monoclinic NaBiTi2O6 in C2/m
functional: HSE06
calculated smallest valence-to-conduction band gap at the same k-point: 4.122 eV
expt.: Bi0.5Na0.5TiO3 (rhombohedral perovskite, R3c): band gap = 3.3 eV

Na2TaNbO6 in Fm-3m, at 12 GPa
functional: LDA
calculated smallest valence-to-conduction band gap at the same k-point: 1.972 eV